Calculated properties

## CdI2-type magnesium bromide
PBE+rVV10L results
volume per atom: 27.4 Å3/atom

## cadmium tetraphosphide (CdP4) [P41212, no. 92]
LDA results
effective mass of electrons: 0.88 m0

## TlIn2P3 [P3m1, no. 156], ε_[1-100] = +4.5%, uniaxial
PBEsol results
volume per atom: 26.5 Å3/atom

## C14 TiMn2, ε_biax = -1% in the (0001) plane
SevenNet-0 (machine-learned potential) results
elastic strain energy: 1.777 meV per atom
mean biaxial stress (tension positive): -2.310 GPa

## Co2PdGe [Fm-3m, no. 225]
PBE results
lowest zone-center optical phonon frequency (negative if imaginary): 161.6 cm⁻¹

## ordered Sb2Te0.5Se0.5 [P-3m1, no. 164], ε = +2.25% along [0001], all other strain components zero
PBEsol results
remark: doubtful
density of states within about 0.4 eV of the Fermi energy: 0.443 states/eV per atom
elastic strain energy: 2.456 meV per atom

## TiSeTe [P3m1, no. 156]
r2SCAN+rVV10 results
remark: doubtful: it includes the strain energy of another functional's geometry
E_form: -1.06 eV atom⁻¹

## ordered Sn0.125Ge0.25Si0.625 [P3m1, no. 156]
LDA results
density of states within about 0.2 eV of the Fermi energy: 0.120 states/eV per atom

## ordered Ta0.6Nb0.4C [C2/m, no. 12]
PBEsol results
E_form: -0.67 eV atom⁻¹

## CsRbSnBr3I3 [C2]
PBEsol results
mh* (harmonic average over directions): 0.859 m0

## BaSrRu2O6 [Fm-3m, no. 225]
HSE06 results
calculated energy band gap: 0.00 eV

## LaNi2Zn [P63/mmc, no. 194], ε_biax = +1.5% in the (10-10) plane
PBEsol results
calculated energy band gap: 0.00 eV

## MgZn2S3 [Cc]
LDA results
calculated energy band gap: 2.49 eV

## antimony triselenide (Sb2Se3), atomically thin sheet
PET-OMAD-S+D3(BJ) (machine-learned potential) results
average two-dimensional elastic modulus E2D: 45.09 N/m

## zirconium dioxide (ZrO2) [C2/m, no. 12]
SevenNet-l3i5 (machine-learned potential) results
volume per atom: 15.4 Å3/atom
lab value: ZrO2 (P21/c): volume 11.73 Å³/atom (298 K, diffraction)

## TaVO5 [P2/m], on the lattice of TaNbO5
r2SCAN results
average nearest-neighbor distance: 1.792 Å
avg. NN distance at the V site (5 neighbors): 1.831 Å